First-principles data

Measurements on Cu3VS4 (P-43m) find an optical gap of 1.3 eV (at an unstated temperature, by infrared absorption). Calculations on sulvanite Cu3VS4 with hybrid DFT (HSE06) yield a calculated band gap E_g of 2.0 eV.

With DFT (r2SCAN), we obtain for chalcopyrite Ga0.5Al0.5As [I-42d] a calculated band gap E_g of 1.8 eV.